Simulation summary

crystal; symmetry; case; theory; remark; formation energy from the elements [eV/atom]; measured
IrNiSi2; Pmm2; -; rSCAN; -; -0.48; -
Ag2IBr; Imma; -; DFT-LDA; doubtful: it includes the strain energy of another functional's geometry; -0.36; -
ordered Hg0.5Zn0.5Te; R3m; -; SevenNet-l3i5+D3(BJ) (machine-learned potential); -; -0.24; -
HfZrTi2O8; Cmm2; -; WC; doubtful: it includes the strain energy of another functional's geometry; -3.30; -
TiPtNi2Si8; Cmmm; -; r²SCAN; doubtful: it includes the strain energy of another functional's geometry; -0.26; -
PF4Cl; P4/nmm; -; DFT-LDA; -; -2.04; -
AgInO2; P3m1; -; GGA-PBEsol; -; -0.74; -
SnZnS2; P4/mmm; -; RPBE; -; -0.03; -
LuTaSe4; P-4m2; -; GGA-PBEsol; -; -0.86; -
EuGe2-type CaSi2; -; -; GGA-PBE; -; -0.37; CaSi2 (R-3m): formation enthalpy -113 kJ/mol (give or take 0.017, at 298 K, from vapour pressures by Knudsen effusion)
gamma-GeTe; Pnma; -; optB88-vdW; -; -0.12; GeTe (R3m): formation enthalpy -7.8 kcal/mol (298 K)
CaTlBi; F-43m; -; PBE+D3; -; -0.31; -
ordered Mg0.5Hg0.5O; P3m1; -; GGA-PBE; -; -1.36; -
L12 Au3Ag; Pm-3m; -; GGA-PBEsol; -; -0.05; -
YSc2Al2N5; R3m; R3m order with 10% unlike pairs; GGA-PBEsol; -; -1.62; -
Ag3YBr6; Fm-3m; -; GGA-PBEsol; -; -0.65; -